Na4Ca4As3P (P-43m)
functional: DFT-HSE06
remark: doubtful: it includes the strain energy of another functional's geometry
ΔH_mix relative to NaCaP (F4̄3m) and NaCaAs (F4̄3m): 1.459 meV per atom

orthorhombic BeHgCdTe₃ (Imm2)
functional: MACE-MPA-0 (machine-learned potential)
atomic volume: 31.6 Å3/atom

monoclinic CaFeOS (P2₁)
functional: DFT-PBEsol
atomic volume: 16.6 Å3/atom
experiment: CaFeOS (P63mc): volume = 17.29 Å³/atom (293 K, diffraction)

tetragonal MnZnGe (P4/nmm)
functional: DFT-PBEsol
remark: not the ground state
formation energy per atom: -0.08 eV per atom

monoclinic SnPtS₂TeSe (C2/m), uniaxial strain ∥ [010]: +1.2%
functional: N12-SX
computed energy band gap: 1.13 eV

tetragonal Ti₄IrZn₃ (P4/mmm)
functional: DFT-r2SCAN
formation energy per atom: -0.41 eV per atom

orthorhombic Cu₂InGaO₄ (Pnnm)
functional: DFT-PBEsol
Debye temperature from elastic constants: 397.6 K

orthorhombic Cd₂AlAsN₄ (Pmn2₁)
functional: DFT (LDA)
electron band mass: 0.19 m₀

hexagonal Ti₂NbCu₃ (P6̄m2)
functional: DFT-r2SCAN
DOS near E_F (about ±0.2 eV): 1.038 states/eV per atom
unscreened plasma energy averaged over polarisation directions: 4.568 eV
Drude ħω_p (ab-plane component): 4.456 eV
bare c-axis plasma frequency ω_p,c: 4.785 eV
mean ρ_0 × λ over crystal directions: 8.489 10⁻¹⁶ Ω m²
in-plane ρλ product: 8.477 10⁻¹⁶ Ω m²

MnFeSn2 (Fm-3m)
functional: HSE12s
atomic volume: 21.0 Å3/atom

rhombohedral MnVF₆ (R3̄)
functional: PET-OMat-S (machine-learned potential)
lowest zone-centre optic mode frequency (negative when imaginary): 64.38 1/cm

TiNb (Pm-3m)
functional: DFT-r2SCAN
DOS near E_F (about ±0.2 eV): 1.963 states/eV per atom
mean carrier speed at the Fermi energy: 3.909 10⁵ m/s

orthorhombic Pd₃ZnO₆ (Cmmm)
functional: r²SCAN+rVV10
formation energy per atom: -0.82 eV per atom

Ca5SSe4 (Immm)
functional: DFT-PBEsol
incompressibility: 54 GPa

tetragonal Rb₂CdF₂Cl₂ (I4/mmm), P = 4.5 GPa
functional: DFT-HSE06
lowest zone-centre optic mode frequency (negative when imaginary): 57.86 1/cm

tetragonal MgSc₂Ni (P4/mmm)
functional: DFT-PBEsol
mean ρ_0 × λ over crystal directions: 12.19 10⁻¹⁶ Ω m²
in-plane ρλ product: 11.87 10⁻¹⁶ Ω m²
ρλ figure of merit for c-axis transport: 12.86 10⁻¹⁶ Ω m²
Hill-averaged Poisson ratio: 0.296
longitudinal wave velocity of the polycrystalline aggregate: 5.295 km/s
aggregate shear-wave velocity V_S: 2.849 km/s

CsS (P-6m2)
functional: DFT-r2SCAN
density ρ: 3.454 g/cm³
⟨d_NN⟩: 2.847 Å
a: 5.603 Å
c lattice constant: 5.835 Å
mean Cs-site bond distance (CN = 6): 3.567 Å
experiment: CsS (Immm): density = 3.83 g/cm³

cubic Ta₂WTi (Fm3̄m)
functional: DFT-HSE06
atomic volume: 17.0 Å3/atom

cubic GaSe (Fm3̄m)
functional: rev-vdW-DF2
atomic volume: 20.9 Å3/atom
experiment: GaSe (P63/mmc): volume = 24.24 Å³/atom (diffraction)

rhombohedral Ge₄SF₆ (R3)
functional: rVV10
electron band mass: 0.90 m₀

tetragonal Ti₅Rh (P4/mmm)
functional: DFT-HSE06
computed energy band gap: 0.00 eV

tetragonal AuGaTe₂ (I4̄2d), +3.6% [110] uniaxial strain, lateral dimensions fixed
functional: DFT-PBEsol
lowest zone-centre optic mode frequency (negative when imaginary): 23.98 1/cm

hexagonal Ti₆Al₂C (P6̄2m)
functional: GAM
formation energy per atom: -0.27 eV per atom

ZrSe3 (P21/m), -1.5% biaxial strain in the (001) plane
functional: r²SCAN+D3(BJ)
a: 5.347 Å
unit-cell parameter b: 3.703 Å
c lattice constant: 9.550 Å
density ρ: 5.812 g/cm³
⟨d_NN⟩: 2.537 Å
shortest Zr–neighbor distance in the first coordination shell: 2.726 Å
experiment: ZrSe3 (P21/m): a = 5.411, b = 3.749, c = 9.44 Å (on the paper's own axes)

tetragonal WAu₂Ag (P4/mmm)
functional: PET-MAD-S 1.6 (machine-learned potential)
isotropic shear modulus μ (Hill approximation): 40.68 GPa
VRH Young's modulus: 111.4 GPa
elastic stiffness constant C11: 214.7 GPa
elastic stiffness constant C12: 91.09 GPa
elastic stiffness constant C13: 122.1 GPa
elastic stiffness constant C33: 180.5 GPa

trigonal SrCoO₆Br (P312)
functional: DFT-HSE06
computed energy band gap: 2.86 eV

MgCoGa (I4mm), on the lattice of MgRuGa
functional: rMGGAC
computed energy band gap: 0.00 eV

tetragonal Ir₄NiAu (P4/mmm)
functional: DFT-HSE06
atomic volume: 14.0 Å3/atom

tetragonal LaYH₄ (P4/mmm), 1:1 superlattice
functional: BEEF-vdW
formation energy per atom: -0.62 eV per atom

Zr2VMo (R-3m)
functional: DFT-PBEsol
Debye temperature from elastic constants: 282.5 K

LaCu2Au (P4/mmm)
functional: DFT-PBEsol
Debye temperature from elastic constants: 107.1 K

hexagonal TiMo₂SiC₂ (P6₃/mmc)
functional: DFT-HSE06
computed energy band gap: 0.00 eV